First-principles data

cubic BaFeO₃, ε_[001] = +1.2%, uniaxial by HSE → net spin moment 0.80 μ_B/atom; vs expt.: unstrained BaFeO3 (cubic perovskite, Pm-3m): saturation moment per atom 0.7 μB (powder, in a saturating field, magnetisation)